Formula & Space group & Case & Functional & Result & experiment \\
\hline
Ta3N5 & Cmcm & - & PET-OMat-S (machine-learned potential) & ΔHf -1.11 eV per atom & formation enthalpy -849.8 kJ/mol (powder, high-temperature oxide melt drop solution calorimetry) \\
lonsdaleite (C) & P63/mmc & (0001) surface, H-passivated thin film, t = 8.3 Å & GGA-PBEsol & EA 0.82 eV & - \\
rhombohedral ordered Ga0.5Al1.5O3 & R3 & neutral V_Ga, supercell of 40 atoms & PBE+D3 & net spin magnetization integrated over the cell 3 μB; maximum local spin moment 0.556 μB & - \\
trigonal MgI2O6 & P3 & neutral V_O (next to 1 I and 1 Mg), supercell of 27 atoms & PBE+D3(BJ) & calculated width of the largest electronic gap close to EF 1.796 eV; calculated ε(lowest unoccupied) − ε(highest occupied) 1.796 eV & - \\
tetragonal RuAl2 & I4/mmm & - & r2SCAN meta-GGA & lattice parameter along the a axis 3.121 angstrom; c 8.439 angstrom; mass density 6.262 g/cm³; mean nearest-neighbour (NN) spacing 2.584 angstrom; smallest interatomic separation 2.584 angstrom & RuAl2 (Fddd): density 6.206 g/cm³ (X-ray) \\
tetragonal LaTeF & P4/nmm & (100) surface, film 8.5 angstroms in thickness & GGA-PBEsol & ionisation energy 4.96 eV & - \\
tetragonal Pb3STe2 & I4/mmm & (100) surface, film 4.5 angstroms in thickness & GGA-PBEsol & mean nearest-neighbour (NN) spacing 2.899 angstrom; film thickness (nucleus to nucleus) 2.657 angstrom; smallest interatomic separation 2.746 angstrom & - \\
trigonal Ga3Al3P2As4 & P3m1 & - & PET-MAD-S 1.6 (machine-learned potential) & G_VRH 42.98 GPa; E_Hill 107.3 GPa; second-order elastic constant C11 134.0 GPa; second-order elastic constant C12 47.54 GPa; second-order elastic constant C13 29.68 GPa; second-order elastic constant C33 156.5 GPa & - \\
tetragonal WIrO6 & P4/mmm & - & GGA-PBEsol & electronic DOS in a window of about ±0.4 eV centered on the Fermi energy 0.408 states/eV per atom & - \\
trigonal In2NP & P3m1 & - & GGA-PBE & atomic volume 21.0 Å3/atom & - \\
B3 AlAs & - & (110) surface, film 8.1 angstroms in thickness & GGA-PBE & mean nearest-neighbour (NN) spacing 2.458 angstrom; film thickness (nucleus to nucleus) 6.572 angstrom; smallest interatomic separation 2.448 angstrom & - \\
HfSe2 & - & Sb_Se in a sheet, in-plane biaxial strain ε = -0.8%, substitution fraction 1/24 & DFT-LDA & work function 5.62 eV & - \\